Computed values

Formula & Space group & Functional & Remark & Result & measured \\
\hline
LaNi$_{2}$Ir & R3m & r2SCAN & - & DOS at E$_{F}$ with SOC 0.62 per eV per atom; cohesive energy per atom with spin-orbit coupling (SOC) 5.22 eV/atom & - \\
Li$_{2}$UNpN$_{4}$ & I$\bar{4}$m2 & r2SCAN & - & enthalpy of formation -1.34 eV/atom & - \\
SbSe6IF6 & P2/c & r2SCAN+rVV10 & - & cell volume per atom 22.9 Å³ per atom & volume 23.41 Å³/atom (diffraction) \\
Cs2La10Co2I17 & C2/m & r2SCAN+rVV10 & - & average QTAIM charge of Cs 0.87 e; average QTAIM charge of La 1.45 e; average QTAIM charge of Co -2.05 e; average QTAIM charge of I -0.72 e & - \\
ScAgAu$_{2}$ & Pmmn & r2SCAN & - & Sc 3d orbital occupancy per atom 1.9; occupied Sc 3d band center relative to the Fermi level -2.57 eV; Ag 4d orbital occupancy per atom 9.8; occupied Ag 4d band center relative to the Fermi level -4.99 eV; Au 5d orbital occupancy per atom 9.7; occupied Au 5d band center relative to the Fermi level -4.81 eV & - \\
TiNbGaAl & Pmmm & r2SCAN & - & reflectance (λ = 450 nm) 45 %; reflectance (λ = 550 nm) 46 %; reflectance (λ = 633 nm) 52 %; reflectance (λ = 650 nm) 54 % & - \\
La$_{2}$Cu$_{2}$Sn & Cmmm & r2SCAN & - & maximum ρλ over the transport axes 23.7 ×10⁻¹⁶ Ω m² & - \\
CsKC$_{4}$N$_{6}$ & C2/c & r2SCAN & - & enthalpy of formation -0.13 eV/atom & - \\
HfPd8Sn2 & C2/m & r2SCAN & - & Sn 5p orbital occupancy per atom 2.6; occupied Sn 5p band center relative to the Fermi level -3.85 eV & - \\
Pr$_{2}$TiO$_{5}$ & Pnma & r2SCAN & - & C44 76.3 GPa; C55 54.6 GPa; C66 64.7 GPa & - \\
WCoP$_{2}$ & P6$_{3}$/mmc & r2SCAN & metallic, and in good metals electrons carry most of the heat & electronic part of the thermal conductivity at 300 K derived from the electrical resistivity via the W–F law 28 W/(m·K); B/G ratio 1.68; longitudinal speed of sound 6.52 km/s; v$_{t}$ 3.75 km/s; average sound velocity 4.17 km/s; Debye temperature T$_{D}$ 526 K; theoretical minimum κ$_{L}$ 1.4 W/(m·K) & - \\
LaMn$_{4}$As$_{12}$ & Im$\bar{3}$ & r2SCAN & - & average volume of lanthanum atoms by Bader partitioning 21.1 Å³; average volume of manganese atoms by Bader partitioning 11.6 Å³; average volume of arsenic atoms by Bader partitioning 21.6 Å³ & - \\
SnF4 & I41/amd & r2SCAN & - & electron density-of-states effective mass 0.49 mₑ; electron effective density of states (Nc) at 300 K 8.5e+18 per cm³; splitting between the lowest and second-lowest conduction bands 3.23 eV; hole effective mass m$_{p}$* 5.3 mₑ; valence band DOS mass 8.3 mₑ; VB effective density of states at 300 K 6e+20 per cm³ & - \\
Zr$_{2}$Al$_{3}$ & P4/m & r2SCAN & - & Zr 4d partial density of states at the Fermi level per eV per Zr atom 0.85; Al 3p partial density of states at the Fermi level per eV per Al atom 0.19 & - \\
L10 PdZn & P4/mmm & r2SCAN & - & real part of the relative permittivity at 633 nm -6.4; dielectric loss factor ε″ at 633 nm wavelength 10 & - \\
YAlF$_{6}$ & Fm$\bar{3}$m & r2SCAN & - & incompressibility 100 GPa & - \\